Simulation summary

Crystal & Symmetry & System & Functional & Remark & Result & expt. \\
\hline
TaIrO$_{4}$ & P2$_{1}$/c, monoclinic & - & PET-OMat-S (machine-learned potential) & without LO-TO splitting & highest-frequency Γ mode without LO–TO splitting 797 cm-1 & - \\
1T-HfSe2 & P-3m1 & - & GGA-PBE & - & computed E$_{gap}$ 0.5 eV & band gap = 1.1 eV \\
Si & Ia-3 & - & DFT-LDA & - & volume per atom 18 Å^3/atom & volume = 18.26 Å³/atom (diffraction) \\
germanium monosulfide & Cmcm, orthorhombic & - & DFT-LDA & - & ΔE$_{f}$ -0.4 eV per atom & GeS (Pnma): formation enthalpy = -0.358 eV/atom (298 K) \\
Y$_{3}$Ni$_{13}$C$_{2}$ & P6/mmm, hexagonal & - & GGA-PBE & - & largest local spin magnetic moment μ$_{spin}$ 0.350 μB & - \\
KCuZrS$_{3}$ & Cmcm, orthorhombic & +2% equibiaxial strain in (100) & TPSS & - & computed E$_{gap}$ 0.6 eV & unstrained KCuZrS3 (Cmcm): band gap = 1.4 eV (powder, diffuse reflectance) \\
HfZrCl$_{8}$ & P2, monoclinic & -1% equibiaxial strain in (100) & HSE06@PBE & - & computed E$_{gap}$ 5.2 eV & - \\
GaSc2In2N5 & R3m & - & PET-OMAD-S+D3(BJ) (machine-learned potential) & without LO-TO splitting & highest-frequency Γ mode without LO–TO splitting 638 cm-1 & - \\
Ga$_{2}$CS & R3m, rhombohedral & uniaxial [0001] strain of +2% & AM05 & - & E(ε) − E(0) 2.200 meV atom⁻¹; tension-positive uniaxial stress 1.977 GPa & - \\
LiScF4 & R-3m & at 6 GPa & GGA-PBE & - & a-axis length 3.658 Å; unit cell dimension c 16.44 Å; mass density 3.345 g/cm3; mean nearest-neighbor separation 2.079 Å; minimum first-shell coordination distance d$_{min}$ of Li 2.202 Å; longest Li–neighbour distance in the first coordination sphere 2.247 Å & - \\
FePt$_{2}$Au & P4/mmm, tetragonal & - & WC & not the ground state & magnetic moment 1.0 μB/atom & - \\
LaSnRuTiO$_{6}$ & F$\bar{4}$3m, cubic & - & AM05 & doubtful: it includes the strain energy of another functional's geometry & ΔE$_{f}$ -2.3 eV per atom & - \\